We ran LDA on the (010) orthorhombic CrVP2 surface (Imm2, orthorhombic) (9.4 Å film) (remark: doubtful) and found that its work function φ is 5.0 eV.
When monoclinic WMoO6 (Pm, monoclinic) is calculated with LDA (remark: doubtful: it includes the strain energy of another functional's geometry), the ΔH_f is -2.3 eV/atom.
We ran PBEsol+D3 on trigonal GaAl2As3 (P3m1, trigonal) and found that its computed largest gap near E_F is 1.206 eV and its computed E_gap (HOMO-LUMO) is 1.206 eV.
When the (001) monoclinic CoPtSi2 surface (P21, monoclinic) (14.1 Å film) is calculated with PBE, the work function φ is 5.0 eV.
When orthorhombic CdHg5Zn2S4Se4 (Amm2, orthorhombic) is calculated with PBE0, the computed energy gap is 1.4 eV.
We ran Stillinger-Weber (force field) on rhombohedral Cd2Hg2SeTe3 (R3m, rhombohedral) and found that its frequency of the lowest Γ-point optical mode (negative values denote imaginary frequencies) is 30.03 cm-1.
When monoclinic In4Ga3BAl2Sb10 (C2, monoclinic) is calculated with PET-OMat-S (machine-learned potential), the bulk modulus B is 44 GPa.
We ran r²SCAN+rVV10 on a slab cut parallel to the (10-10) plane of ScAgGe (about 8 Å thick (on the ordered crystal's own axes)) and found that its computed energy gap is 0.0 eV.
When the Ti_Nb defect in AlB2-type NbB2 (P6/mmm, hexagonal) (under +1.2% of biaxial strain in the (0001) plane, 1 in 8) is calculated with PBEsol, the a-axis lattice constant is 3.133 angstrom, the c lattice constant is 3.237 angstrom, the mean distance between the dopant and its 12 nearest neighbours is 2.408 angstrom and the relative variation of the volume per atom is -0.624 %.
When a free-standing 2D crystal of tetragonal ZnI2 (P42/nmc, tetragonal) (3 layers) is calculated with LDA, the energy of cleavage is 0.2 J/m².
We ran PBEsol on the (10-11) rhombohedral GeSb2Te4 surface (R-3m, rhombohedral) (7.3 Å film) and found that its average nearest-neighbour interatomic distance is 2.821 angstrom, its geometric slab thickness excluding atomic radii is 7.406 angstrom and its shortest nearest-neighbor distance is 2.713 angstrom.
We ran PBE on monoclinic Cu3In2AlO6 (C2/m, monoclinic) and found that its effective mass of electrons is 0.53 m_e.
When rhombohedral InGaO3 (R3c, rhombohedral) is calculated with LDA (remark: doubtful: it includes the strain energy of another functional's geometry), the ΔH_f is -2.0 eV/atom.
We ran r²SCAN+D3(BJ) on a free-standing 2D crystal of monoclinic IrBr3 (C2/m, monoclinic) (1 layer) and found that its ΔH_f is -0.5 eV/atom.
When ferroelectric LiNbO3 is calculated with r²SCAN, the computed largest gap near E_F is 4.002 eV and the computed E_gap (HOMO-LUMO) is 4.002 eV. As measured, LiNbO3 (R3c) has a band gap of 4.19 eV (ultraviolet reflectivity).
When the (001) surface of In2O3 (C2/m) (6.6 Å film) is calculated with PBEsol, the E_surf is 0.8 J/m².
We ran revPBE on the (100) tetragonal HfO2 surface (9.0 Å film) and found that its computed minimum direct energy gap is 3.421 eV. Measurements on bulk HfO2 (monoclinic, P21/c) find a smallest direct gap of 5.61 eV (powder, 300 K, diffuse reflectance).
When monoclinic Ni2GeSi (P21/m, monoclinic) is calculated with PBE (remark: doubtful: it includes the strain energy of another functional's geometry), the ΔH_f is -0.4 eV/atom.
When the Bi_Sn defect in orthorhombic HfSnO4 (Cmmm, orthorhombic) (under +3% of biaxial strain in the (001) plane ({001} on the underlying tetragonal axes), 1 in 4) is calculated with PBEsol, the a-axis lattice constant is 6.977 angstrom, the cell length b is 7.029 angstrom, the c lattice constant is 3.191 angstrom, the mean distance between the dopant and its 6 nearest neighbours is 2.229 angstrom and the relative variation of the volume per atom is 1.653 %.
When the (001) C49-TiSi2 surface (3.6 Å film) is calculated with LDA (remark: doubtful: it includes the strain energy of another functional's geometry), the E_surf is 2.0 J/m².
When L12 PdAu3 (Pm-3m, cubic) is calculated with r²SCAN, the density ρ is 17.20 g cm⁻³, the average nearest-neighbour interatomic distance is 2.877 angstrom, the a-axis lattice constant is 4.068 angstrom, the mean separation ⟨d⟩ between gold and its 12 closest neighbors is 2.877 angstrom and the mean separation ⟨d⟩ between palladium and its 12 closest neighbors is 2.877 angstrom.
When a sheet of SnPtS4 is calculated with WC, the electron affinity (EA) is 4.8 eV.
We ran rev-vdW-DF2 on a free-standing 2D crystal of monoclinic CoPAs2Cl2 (C2, monoclinic) (1 layer) and found that its energy of cleavage is 0.2 J/m².
We ran PBE+D3 on Mg2CdSnZn4O8 (P1) and found that its computed energy gap is 1.1 eV.
We ran PET-MAD-S 1.6 (machine-learned potential) on orthorhombic Ga2ScAlP4 (I212121, orthorhombic) and found that its cell volume per atom is 22 Å³/atom.
We ran PBEsol on the neutral v_C defect (next to 4 Hf and 2 Zr) in orthorhombic HfZrC2 (Pmmn, orthorhombic) (32-atom cell) and found that its DOS within ~0.4 eV of E_F is 0.204 states/eV per atom.
We ran LDA on the neutral N_i defect in tetragonal TaNbC2 (P4/mmm, tetragonal) (32-atom cell, from the pure elements) and found that its formation energy E_f is 3.4 eV.
When tetragonal ZnSe (I-4m2, tetragonal) is calculated with Stillinger-Weber (force field), the cell volume per atom is 23 Å³/atom. When ZnSe (F-43m) is measured, the volume is 22.76 Å³/atom (diffraction).
When poitevinite (H2CuSO5) is calculated with PBE+D3(BJ) (remark: doubtful), the directional harmonic mean hole mass ⟨1/m_h*⟩⁻¹ is 2.205 m_e.
When In substituting for Mg (site 1 of 2) in MgS (P63mc) (1 in 16) is calculated with r²SCAN+rVV10 (remark: doubtful: the moment doesn't fit the electron count, so bands are partly filled on this k-mesh), the total spin moment m_s of the cell is 0.778 μ_B and the largest local spin magnetic moment μ_spin is 0.166 μ_B.
When the neutral B_C defect in rhombohedral B2CSe (R3m, rhombohedral) (28-atom cell) is calculated with PBE (remark: doubtful: the moment doesn't fit the electron count, so bands are partly filled on this k-mesh), the total spin moment m_s of the cell is 0.553 μ_B and the largest local spin magnetic moment μ_spin is 0.021 μ_B.
We ran PBEsol on theta-Al2Cu and found that its DOS within ~0.2 eV of E_F is 0.339 states/eV per atom.